DFT results

AlRaSiH (#186) | r2SCANh | calculated bandgap energy: 0.85 eV
beta-silver mercury iodide | DD-RSH-CAM with spin-orbit coupling | calculated bandgap energy: 2.71 eV; vs lab value: Ag2HgI4 (I-4): band gap = 2.45 eV (nanostructure, diffuse reflectance)
CsAcO2 (R-3m) | HSE06 | calculated bandgap energy: 3.74 eV
ZnAg2O2 (#15) | r2SCAN | calculated bandgap energy: 0.48 eV
IrTiP (#216) | HSE06 with spin-orbit coupling | calculated bandgap energy: 1.70 eV
ThHgSe2 (#166) | HSE06 | calculated bandgap energy: 2.19 eV
ZrMgLa2O6 (#148) | HSE06 | calculated bandgap energy: 6.05 eV
Y2Se3S (Pc) | HSE06 | calculated bandgap energy: 1.03 eV